Calculated properties

With HSE06@PBE, we obtain for a free-standing 2D crystal of ordered WSe1.5S0.5 a calculated band gap of 2.1 eV.

With r²SCAN, we obtain for ZrIrSi2 [Pmn21] (on the lattice of TiIrSi2) a calculated band gap of 0.0 eV.

With HSE06@PBE, we obtain for ordered W0.5Mo0.5O3 [Pmm2] (+3.38% shear strain between [010] and [100]) a calculated band gap of 1.8 eV.

With r²SCAN+D3(BJ), we obtain for HfPtS2Se2 [P3m1] (+2% uniaxial strain along [1-100], other dimensions held) a calculated band gap of 0.8 eV.

Calculations on magnesium sulfide [P63mc] with HSE06@PBE yield a calculated band gap of 4.6 eV.

Calculations on TaTi3Si2Ge2 [Pmmm] (+4.5% uniaxial strain along [010], other dimensions held) with PBE yield a calculated band gap of 0.0 eV.

With r²SCAN, we obtain for AgNbO2S [Ima2] a calculated band gap of 1.3 eV.

Calculations on InScO3 [P3m1] with GW (G0W0@PBE) yield a calculated band gap of 3.4 eV.

Calculations on ordered Mg0.375Zn0.625S0.875Se0.125 [P3m1] (+1% biaxial strain in the (11-20) plane) with HSE06@PBE yield a calculated band gap of 2.7 eV.

With LDA (VWN), we obtain for D022 titanium trialuminide a calculated band gap of 0.0 eV. Experiment gives TiAl3 (phase not stated) a band gap of 0 eV (metallic, no gap).

Calculations on Ga3AlP3Sb [P3m1] with SCAN (remark: doubtful: so small a gap may close between the k-points) yield a calculated band gap of 0.1 eV.

Calculations on ordered PbS0.5Se0.5 [R-3m] with HSE06 yield a calculated band gap of 0.7 eV. Measurements on PbS0.5Se0.5 (alloy, Fm-3m) find a band gap of 0.33 eV (300 K).

Calculations on TiMoCo2Si2 [Pmc21] (at 4 GPa) with PBEsol yield a calculated band gap of 0.0 eV.

Calculations on ordered Sb1.5P1.5AsGa [R3m] with PBEsol yield a calculated band gap of 0.0 eV.

With PBE0@PBE, we obtain for hafnia [P42/nmc] (+1.6% biaxial strain in the (001) plane) a calculated band gap of 7.0 eV. In the lab, unstrained HfO2 (phase not stated) shows a band gap of 5.6 eV.

Calculations on MgZn4S5 [R3m] (+3% biaxial strain in the (0001) plane, other dimensions held) with PBE0 yield a calculated band gap of 3.7 eV.

With HSE06+D3(BJ), we obtain for InGaNAs [P3m1] (remark: doubtful: the step to a band edge, which was taken from another method's bands, may not hold here) a calculated band gap of 0.0 eV.

With PBE+D3(BJ), we obtain for PtSSe [P3m1] (P3m1 order with 60% unlike pairs) a calculated band gap of 0.0 eV.

With LDA, we obtain for VTiN2 [P-3m1] a calculated band gap of 0.0 eV.

Calculations on RuNiCuAl3 [Cmcm] with r²SCAN+rVV10 yield a calculated band gap of 0.0 eV.

Calculations on a free-standing 2D crystal of Ga6TeSe2S3 (+0.8% uniaxial strain along a shortest lattice vector) with HSE06@PBE yield a calculated band gap of 2.6 eV.

Calculations on NiCo2Se4 [Fd-3m] (-2% biaxial strain in the (001) plane) with r²SCAN yield a calculated band gap of 0.0 eV.

Calculations on Na4GeO3 [Cc] with LDA yield a calculated band gap of 1.9 eV.

With PBEsol, we obtain for Ir2TlGe2 [P-3m1] (on the lattice of Ir2TlSi2) a calculated band gap of 0.0 eV.

Calculations on AuCdSn2 [P-3m1] with r²SCAN yield a calculated band gap of 0.0 eV.

Calculations on AlBNP [P-6m2] with PBE+D3 yield a calculated band gap of 0.4 eV.

Calculations on ordered Cd0.5Mg0.5Te [P3m1] (+1.6% biaxial strain in the (0001) plane) with GW (G0W0@PBEsol) yield a calculated band gap of 2.1 eV.

With PBE0, we obtain for rhombohedral BaTiO3 [R3m] a calculated band gap of 4.5 eV. Experimentally, BaTiO3 (perovskite, P4mm) has a band gap of 3.3 eV (approximate).

Calculations on Hf6CN5 [P-3m1] with WC yield a calculated band gap of 0.0 eV.

Calculations on Ru3Cu2NiAl6 [Cmmm] (-3.6% uniaxial strain along [010], other dimensions held) with PBEsol yield a calculated band gap of 0.0 eV.

Calculations on MgSn2TeO6 [Fm-3m] (on the lattice of MgPb2TeO6) with HSEsol yield a calculated band gap of 3.2 eV.

Calculations on a free-standing 2D crystal of GeSb2Se4 (+2% uniaxial strain in its plane, at right angles to a shortest lattice vector) with r²SCAN yield a calculated band gap of 0.2 eV.